Calculated properties

formula & symmetry & case & functional & V/N [Å³ per atom] & experiment \\
\hline
V$_{6}$SiAs & Pm-3, no. 200 & - & PET-MAD-S 1.6 (machine-learned potential) & 13 & - \\
HfSeTe & P-3m1 & - & rVV10 & 28 & - \\
chalcopyrite zinc tin arsenide & - & +1% biaxial strain in the (001) plane & hybrid DFT (HSE06) & 26 & unstrained ZnSnAs2 (I-42d): volume 25.04 Å³/atom (diffraction) \\
SrNi$_{2}$SiGe & Fmm2, no. 42 & - & BEEF-vdW & 18 & - \\
GeSn6C & P3m1 & -1.2% biaxial strain in the (0001) plane & PET-MAD-S 1.6 (machine-learned potential) & 28 & - \\
Sr2Zn3Al5 & P-4m2 & - & DFT-PBEsol & 21 & - \\
BeCu2BrCl3 & Cm & -0.8% biaxial strain in the (010) plane & DFT (r2SCAN) & 21 & - \\
silver aluminum sulfide (AgAlS$_{2}$) & P3m1, no. 156 & - & DFT-PBEsol & 18 & volume 18.14 Å³/atom (diffraction) \\
HfVGe2 & Imm2 & - & DFT-PBEsol & 17 & - \\
BeHgS$_{2}$ & Pmc2$_{1}$, no. 26 & - & DFT (r2SCAN) & 19 & - \\
ordered Cs$_{0.5}$K$_{0.5}$CdAs$_{0.25}$P$_{0.75}$ & Cm, no. 8 & - & hybrid DFT (HSE06) & 31 & - \\
FrYSe$_{2}$ & R-3m, no. 166 & - & DFT-PBEsol & 32 & - \\